First-principles data

crystal & symmetry & case & expt. & theory & remark & result \\
\hline
WC-type MoN & - & +2.4% biaxial strain in the (0001) plane & - & PBEsol & without LO-TO splitting & highest phonon wavenumber at q = 0 (without LO–TO splitting) 488 cm⁻¹ \\
TiSi2O6 & No. 21 & +0.75% biaxial strain in the (001) plane & - & PBEsol & - & length of lattice vector a 5.194 Å; lattice parameter b 9.505 Å; lattice parameter c 5.771 Å; density 2.332 g/cc; mean nearest-neighbour distance 1.645 Å; minimum first-shell coordination distance d_min of Ti 1.803 Å \\
ScSn2BiO6 & No. 44 & -1.5% biaxial strain in the (001) plane & - & PBE & - & direction-averaged hole mass mh (harmonic mean) 0.894 m_0; E_strain 4.021 meV/atom; ⟨σ∥⟩ (tension positive) -2.651 GPa \\
CrPtTe4 & No. 10 & - & - & rev-vdW-DF2 & - & net magnetic moment μ 0.45 Bohr magnetons per atom \\
HfZrMo4N6 & P312 & +1% biaxial strain in the (0001) plane, other dimensions held & - & PBE & - & density of states N(E) averaged over approximately EF ± 0.4 eV 0.330 states/eV per atom \\
MgGe2ZrO5 & No. 156 & - & - & rVV10 & - & direction-averaged hole mass mh (harmonic mean) 4.318 m_0 \\
cubic perovskite PbHfO3 & - & - & PbHfO3 (Pbam): volume = 14.12 Å³/atom (diffraction) & LDA & - & average volume per atom 13.6 Å^3/atom \\
delta-WN & No. 187 & - & volume = 10.23 Å³/atom (diffraction) & PBEsol & - & average volume per atom 10.1 Å^3/atom \\
zinc-blende FeN & - & - & volume = 9.99 Å³/atom (diffraction) & r2SCAN & - & average volume per atom 9.3 Å^3/atom \\
Li2MnOF3 & No. 12 & - & - & r2SCAN & - & calculated band gap on the k-point mesh, which may exceed the true gap (0 if below 0.1 eV) 1.72 eV \\
PdPtGe & Pm & +0.8% biaxial strain in the (010) plane & - & PET-OMAD-S (machine-learned potential) & - & average volume per atom 14.9 Å^3/atom \\
Nb2CSn MAX phase & - & - & - & WC & doubtful: it includes the strain energy of another functional's geometry & heat of formation -0.53 eV per atom \\
NaLiBi2O6 & R3 & - & - & SevenNet-l3i5 (machine-learned potential) & - & G_Hill 20.73 GPa; VRH-averaged elastic modulus E 54.98 GPa; elastic stiffness constant C11 145.1 GPa; elastic stiffness constant C12 73.23 GPa; elastic stiffness constant C13 19.71 GPa; elastic stiffness constant C33 50.54 GPa \\
rock-salt AgBr & No. 225 & at 2 GPa & AgBr (phase not stated) at ambient pressure: smallest direct gap = 4.44 eV (4.2 K, exciton peak plus binding energy, optical absorption) & rSCAN & - & calculated minimum vertical band gap 3.168 eV \\
Ti3PtSi4 & No. 6 & +1.5% biaxial strain in the (010) plane & - & PBE & - & calculated electronic band gap 0.00 eV \\
rock-salt PbS & - & - & Poisson's ratio = 0.276 (isotropic average of measured elastic constants), longitudinal speed of sound = 3.649 km/s (295 K, Voigt-Reuss-Hill average of measured elastic constants), transverse speed of sound = 2.05 km/s (from the shear modulus and density), Debye temperature = 228 K & PBE & - & Poisson's ratio (Voigt–Reuss–Hill average) 0.260; longitudinal acoustic velocity (polycrystalline average) 3.570 km/s; transverse acoustic velocity vT in polycrystalline form 2.032 km/s; Debye temperature from elastic constants 223.9 K \\
Mg6S4SeTe & P3m1 & - & - & PET-MAD-S 1.6 (machine-learned potential) & - & compression modulus 51 GPa \\
Ni15Al4Sb & No. 123 & - & - & PBE & - & heat of formation -0.37 eV per atom \\
CdHgSe2 & No. 156 & - & - & r2SCAN+D3(BJ) & - & average volume per atom 28.9 Å^3/atom \\
HfTiN2O & No. 8 & +1.12% shear strain between [100] and [010] & - & PBE & - & direction-averaged hole mass mh (harmonic mean) 0.831 m_0 \\
Al2InGaSe6 & No. 146 & - & - & LDA & - & average volume per atom 21.3 Å^3/atom \\
Cs2CuBiCl6 & P4/mmm & - & - & revPBE+D3(BJ) & - & calculated electronic band gap 0.00 eV \\
Sr4MoFe3O12 & No. 123 & - & - & PBEsol & - & average volume per atom 11.4 Å^3/atom \\
CdPbSi2O7 & No. 5 & - & - & PBEsol & - & average volume per atom 12.6 Å^3/atom \\